[r2SCAN] Mg₄NiRh (space group Cmmm): longest Rh–X distance (X = first-shell neighbor) = 2.647 Å
[WC] PtW₅ (space group Cmmm): volume = 15.8 Å³/atom
[LDA] NTaZr₃ (space group Pm3̄m): formation enthalpy = -0.82 eV/atom
[r2SCAN] ZrSi2 (space group Cmcm): λ = 0.225, electronic MFP λe (T = 300 K) = 15.13 nm
[rVV10] ordered Si₀.₂₅Ge₀.₇₅S (space group Cm): volume = 24.1 Å³/atom
[EV93] ZnGeP2 (space group P-4m2): theoretical energy gap = 0.57 eV; vs lab value: ZnGeP2 (I-42d): band gap = 2.2 eV
[HSE06] Y2PdAg (space group P4/mmm) (remark: doubtful: it includes the strain energy of another functional's geometry): formation enthalpy = -0.68 eV/atom
[PBEsol] In₂NiPdTi₂Zn₂ (space group P4̄m2): volume = 15.4 Å³/atom
[LDA] Al₂AsGa₃Sb₄ (space group R3m), uniaxial [0001] strain of -2.4%, laterally clamped: density of electronic states g(E) within roughly 0.2 eV on either side of the Fermi level = 0.050 states/eV per atom
[PBEsol] CdPb₂S₅Sn₂ (space group R3̄m), (0001) plane strained biaxially by -0.75%: min. optical phonon freq. at Γ (imag. as negative) = 39.46 1/cm
[AM05] Ca4Zn (space group I4/mmm): volume = 32.5 Å³/atom
[DD-RSH-CAM] Hf₂O₈TiZr (space group Cmm2): theoretical direct band gap = 5.615 eV
[r2SCAN] MoPt₅ (space group Cmmm): formation enthalpy = -0.21 eV/atom
[LDA] NY₃Zn (space group Pm3̄m): volume = 20.3 Å³/atom
[PBEsol] CuInSiS4 (space group I-4), -1% biaxial strain in the (001) plane: min. optical phonon freq. at Γ (imag. as negative) = 84.15 1/cm, average high-frequency dielectric constant = 7.221, directionally averaged long-wavelength refractive index = 2.687
[DD-PBE0] Cs2GaScO4 (space group P2/m): theoretical energy gap = 4.09 eV
[r2SCAN] Mg₃S₂SeTe₃Zn₃ (space group Cm), uniaxial strain ∥ [010]: +1%: strain energy = 0.492 meV per atom, uniaxial stress (tension positive) = 0.591 GPa
[HSE06] AsCdP₃Si₂Zn (space group P1): electron effective mass m* = 0.39 m_0
[r2SCAN] SSeSn (space group I2₁2₁2₁): formation enthalpy = -0.40 eV/atom
[SCAN] PdPtZn (space group I4mm): volume = 14.1 Å³/atom
[OFR2] Au (space group Fm-3m): volume = 17.2 Å³/atom; vs lab value: volume = 16.88 Å³/atom (293 K, diffraction)
[PBEsol] Au₅Pd (space group Cmmm), same cell size and shape as NiAu₅: min. optical phonon freq. at Γ (imag. as negative) = 86.15 1/cm
[rev-vdW-DF2] h-BN, uniaxial strain ∥ [11̄00]: +3.6%: volume = 9.2 Å³/atom; vs lab value: unstrained BN (P63/mmc): volume = 9.04 Å³/atom (diffraction)
[r2SCAN] GeMoSi (space group P4/mmm): density of electronic states g(E) within roughly 0.2 eV on either side of the Fermi level = 0.102 states/eV per atom, ħω_p (directional average) = 2.159 eV, ħω_p,ab = 1.988 eV, free-carrier plasma energy in the c direction = 2.466 eV, bulk resistivity × MFP, directional mean = 61.56 10⁻¹⁶ Ω m², basal-plane ρλ = 67.81 10⁻¹⁶ Ω m²